Computed values

Formula & Symmetry & System & experiment & Functional & Result \\
\hline
Nd3Th4N7(21-31) surface & R3 & - & - & DFT-PBEsol & E_surf 1.53 J/m^2 \\
WSBr & F-43m & - & - & G0W0@r²SCAN & G0W0 Fermi surface complexity factor for holes 1.2; m_h* (G0W0, lightest direction) 14.73 mₑ; one-shot GW effective mass of holes in the heaviest direction 14.73 mₑ; assured Fermi surface complexity factor for holes from G0W0 1.2; assured valence-band density of states effective mass in the G0W0 approximation 16.99 mₑ \\
Co2Ga3 & P-3m1 & - & - & DFT-r2SCAN & formation enthalpy -0.16 eV atom⁻¹ \\
ferberite (ferrous tungstate) & - & - & volume 11.25 Å³/atom (diffraction) & DFT-r2SCAN & cell volume per atom 11.0 Å³ per atom \\
Be2ScSbO6 & R-3 & temperature: 300 & - & Boltzmann equation in r²SCAN & average lattice thermal conductivity at 300 K from the Boltzmann transport equation with r2SCAN 20.43 W/(m K); smallest principal value of the lattice thermal conductivity tensor at 300 K from the Boltzmann transport equation with r²SCAN 17.59 W/(m K); anisotropy factor κ_lat(max)/κ_lat(min) at T = 300 K from the BTE with the r2SCAN meta-GGA 1.24; mean ratio of phonon line width to phonon frequency at 300 K (DFT-BTE, r2SCAN) 0.81 %; fraction of the phonon thermal conductivity carried by interband tunneling at 300 K (r2SCAN BTE) 1.38 % \\
BaCeP2 & R-3m & - & - & DFT-r2SCAN & density ρ 4.85 g cm⁻³; energy above the convex hull of competing phases 39 meV atom⁻¹; atomization energy per atom 4.66 eV atom⁻¹ \\
TlYNi2O7 & Imma & temperature: 300 & - & r²SCAN+U & largest eigenvalue of κ_lat (r2SCAN+U, phonon BTE, T = 300 K) 4.83 W/(m K); κ_l,avg (300 K, isotopically pure, BTE, r²SCAN+U) 4.23 W/(m K); four-phonon contribution to the total scattering rate of heat-carrying phonons at 300 K (BTE, r2SCAN+U) 13.3 %; r2SCAN+U BTE phonon MFP at 50% thermal conductivity accumulation at 300 K 9.6 nm; lattice thermal conductivity along the a axis at 300 K from the Boltzmann transport equation with r2SCAN+U 4.03 W/(m K); b-axis κ_L at 300 K from the phonon BTE with r2SCAN+U 4.83 W/(m K) \\
stannite Cu2ZnSiTe4 & I-42m & - & - & DFT-r2SCAN & formation enthalpy -0.23 eV atom⁻¹ \\
lithium aluminum disulfide & I-42d & temperature: 300 & - & DFT-HSE06 & maximum directional lattice thermal conductivity κ_lat at T = 300 K (BTE with HSE06 force constants) 25.24 W/(m K); directionally averaged lattice thermal conductivity κ_L of the isotopically pure crystal at 300 K from the HSE06 phonon BTE 21.02 W/(m K); fractional four-phonon scattering rate Γ_4/Γ_tot of heat-carrying phonons at 300 K from the HSE06 Boltzmann transport equation (BTE) 11.7 %; phonon mean-free-path at a normalised accumulated thermal conductivity of 0.5 at 300 K (Peierls–Boltzmann equation, HSE06) 126.2 nm; κ_lat (a axis, 300 K, HSE06 BTE) 18.43 W/(m K); HSE06-BTE κ_l ∥ b at 300 K 18.43 W/(m K) \\
B2AsP & R3m & (11-23) surface & - & r²SCAN+rVV10 & E_surf 2.04 J/m^2 \\
Ga3GeCN3 & Pmn21 & - & - & DFT-r2SCAN & density ρ 6.04 g cm⁻³; energy above the convex hull of competing phases 169 meV atom⁻¹; atomization energy per atom 4.62 eV atom⁻¹ \\
Ge5S18 & P2 & carriers: holes & - & DFT-HSE06 & minimum effective mass of holes over all directions at the HSE06 level 0.70 mₑ; assured m*_DOS,h (HSE06) 2.69 mₑ; valence band complexity factor N_v*K* from HSE06 9.0; assured hole complexity factor calculated with the HSE06 hybrid functional 4.1; minimum same-k energy spacing between the topmost valence band and the next near the valence band maximum in HSE06 0.11 eV \\
Nd3ScBi5 & P63/mcm & - & - & r²SCAN+rVV10 & B_0 62 GPa \\
ScNiH3 & Cmcm & - & - & DFT-r2SCAN & current spin polarization (I_maj − I_min)/(I_maj + I_min) 17 %; minimum directional plasma frequency 2.63 eV; highest Drude plasma frequency along any direction 5.39 eV; ρλ product 14.1 10⁻¹⁶ Ω m²; resistivity–mean free path product along the most favorable axis 8.4 10⁻¹⁶ Ω m²; ρ_0λ along the worst transport axis 29.7 10⁻¹⁶ Ω m² \\
K2NaAl3Sn15 & P1 & temperature: 900, bands: hse06, carriers: holes, doping: 19 & - & r²SCAN's bands fitted to HSE06's (with spin-orbit coupling) & band gap used in the calculation (HSE06 with spin-orbit coupling) 0.74 eV \\
Sr2RhCd & Fm-3m & - & - & DFT-r2SCAN & total magnetic moment per atom 0.00 μ_B/atom \\
Hf4Ta8Sb3As & Cm & - & - & DFT-r2SCAN & cell volume per atom 19.4 Å³ per atom \\
ZnNb4Se8 & F-43m & - & - & r²SCAN+rVV10 & B_0 80 GPa \\
KAgS & Pnma & - & - & the Bethe-Salpeter equation (on r²SCAN's bands) & E_b^BSE (lowest singlet exciton) 0.623 eV; energy offset ΔE of the lowest optically bright exciton from the lowest singlet state 16 meV; E(first non-dark singlet) − E(S_1) 16 meV; total oscillator strength f_tot of the first bright exciton 3.04 per nm³; f_osc (first bright exciton, optimal polarization) 9.1 per nm³; exciton singlet–triplet splitting 121.7 meV \\
NbMo3N(001) surface & P4/nmm & - & - & DFT-r2SCAN & work function φ 2.77 eV \\
ZnB2Se4 & Pban & gap: G0W0, wavelength: 532, pitch: 239, height: 266 & - & Meep, on r²SCAN+rVV10 with the gap of G0W0@r²SCAN & efficiency η of a metalens zone (λ = 532 nm) 46 % \\
Be2SeS & I-42d & - & - & DFT-HSE06 & cell volume per atom 15.6 Å³ per atom \\
SnTaS2 & P63/mmc & - & - & r²SCAN, with independent particles & Im(ñ) of the film at 248 nm 1.59; refractive index n of the film at 248 nm 2.72 \\
Ag2Br & Cmcm & - & - & rev-vdW-DF2 & calculated band-gap energy 0.00 eV \\